{"compound": "cubic indium nitride", "observed": "InN (P63mc): volume 15.39 Å³/atom (diffraction)", "method": "PET-OMat-S+D3(BJ) (machine-learned potential)", "volume per atom [A^3/atom]": 15.8}
{"compound": "ordered Ta0.5Nb0.5As0.5P0.5", "space_group": "Imm2, orthorhombic", "system": "uniaxial [010] strain of -0.8%", "method": "GGA-PBEsol", "volume per atom [A^3/atom]": 16.2}
{"compound": "TiMoN2", "space_group": "P-6, hexagonal", "method": "MS2", "calculated band gap [eV]": 0.00}
{"compound": "Pb2CoHgO4", "space_group": "P4/mmm, tetragonal", "method": "r²SCAN", "net spin moment [μB/atom]": 0.25}
{"compound": "Zr3CN", "space_group": "R3c, rhombohedral", "method": "PET-OMat-S (machine-learned potential)", "Hill-averaged shear modulus G_H [GPa]": 96.40, "VRH-averaged elastic modulus E [GPa]": 244.6, "C11 [GPa]": 302.7, "C12 [GPa]": 114.1, "C13 [GPa]": 108.4, "C33 [GPa]": 319.4}
{"compound": "ScInN2", "space_group": "R-3m", "method": "r²SCAN", "volume per atom [A^3/atom]": 12.0}
{"compound": "sulfur", "space_group": "P3121, trigonal", "observed": "S (phase not stated): static permittivity 3.84 (described as non-crystalline, slowly varying field)", "method": "GGA-PBEsol", "ε_s": 5.9}
{"compound": "cubic cesium lead iodide", "observed": "CsPbI3 (Pnma): volume 47.46 Å³/atom (295 K, diffraction)", "method": "PBE+D3", "volume per atom [A^3/atom]": 50.5}